Calculated properties

According to DFT (r2SCAN), CaNiF6 (space group R-3) has a calculated band gap of 2.4 eV. According to hybrid DFT (HSE06), SrGeTeO6 (space group P312, #149) has a calculated band gap of 5.1 eV. At the r2SCAN+rVV10 level, ZrIn2Br6 (space group P4/mnc, #128) shows a calculated band gap of 2.3 eV. At the G0W0 with spin-orbit coupling level, BiB3O6 (space group P-1, #2) shows a calculated band gap of 6.2 eV. As measured, BiB3O6 (C2) has a band gap of 4.55 eV (single crystal). According to DFT (r2SCAN), PtBa (space group P6_3/mmc, #194) has a calculated band gap of 0.0 eV. At the DFT (r2SCAN) level, Be2IrBa (space group R-3m, #166) shows a calculated band gap of 0.0 eV. According to r2SCAN+rVV10, rock-salt RbI (space group Fm-3m, #225) has a calculated band gap of 4.4 eV. In the lab, RbI (Fm-3m) shows a band gap of 6.1 eV (rocksalt). At the r2SCAN+rVV10 level, GdBrCl2 (space group Cmcm, #63) shows a calculated band gap of 3.0 eV. At the DD-RSH-CAM with spin-orbit coupling level, SrCaO2 (space group R-3m) shows a calculated band gap of 6.5 eV. According to hybrid DFT (HSE06), HfSiSe (space group P4/nmm, #129) has a calculated band gap of 0.0 eV. At the an optimally tuned hybrid with spin-orbit coupling level, ThNF (space group R-3m, #166) shows a calculated band gap of 3.6 eV. As measured, ThNF (R-3m) has a band gap of 3.0 eV (approximate experimental value). According to hybrid DFT (HSE06), TiTl2TeO6 (space group R3, #146) has a calculated band gap of 2.1 eV. According to DFT (r2SCAN), langbeinite-type W3Mg2Cs2O12 has a calculated band gap of 5.4 eV. According to DFT (r2SCAN), InPt (space group P6/mmm, #191) has a calculated band gap of 0.0 eV. According to DFT (r2SCAN), MgY2Se4 spinel has a calculated band gap of 1.8 eV. At the hybrid DFT (HSE06) level, Y2CI2 (space group P-3m1) shows a calculated band gap of 1.2 eV. According to DFT-PBE, Mg3Ac (space group Fm-3m, #225) has a calculated band gap of 0.0 eV. According to DFT (r2SCAN), Ga4Rh3 (space group R-3m, #166) has a calculated band gap of 0.0 eV. According to DD-r2SCANH with spin-orbit coupling, Rb3WO4F (space group I4/mcm) has a calculated band gap of 9.1 eV. At the hybrid DFT (HSE06) level, ilmenite-type BiNaO3 shows a calculated band gap of 2.8 eV. When it is measured, the band gap is 2.53 eV. According to DFT (r2SCAN), Ni2Co2SmSb (space group Cmmm, #65) (remark: 4f levels left out) has a calculated band gap of 0.0 eV. At the DFT-PBE level, Ir2BaB2 (space group I4/mmm, #139) shows a calculated band gap of 0.0 eV. According to hybrid DFT (HSE06), Cu4Cs2O3 (space group C2/m, #12) has a calculated band gap of 2.4 eV. According to hybrid DFT (HSE06), GeAsSe (space group Pnna) has a calculated band gap of 2.3 eV. At the hybrid DFT (HSE06) level, Be4AcCsN4 (space group P4/nbm, #125) shows a calculated band gap of 2.2 eV. According to DFT (r2SCAN), TaO5P (space group C2/c, #15) has a calculated band gap of 4.2 eV. According to hybrid DFT (HSE06), CsHgSbSe3 (space group P21/c) has a calculated band gap of 1.9 eV. As measured, CsHgSbSe3 (Cmcm) has a band gap of 1.6 eV (powder, diffuse reflectance). According to DD-r2SCANH with spin-orbit coupling, Hf2N2IBr (space group P2_1/m, #11) has a calculated band gap of 2.5 eV. At the DD-r2SCANH with spin-orbit coupling level, cubic As4O6 shows a calculated band gap of 7.1 eV. When it is measured, the band gap is 4.0 eV (senarmontite type). According to evGW0, ordered Sr0.2Ca0.8O (space group I4/m, #87) has a calculated band gap of 6.6 eV. At the DFT (r2SCAN) level, ZnIr2B2 (space group I4/mmm, #139) shows a calculated band gap of 0.0 eV. At the r2SCAN+rVV10 level, BiTlO2 (space group P2_1/m, #11) shows a calculated band gap of 1.5 eV.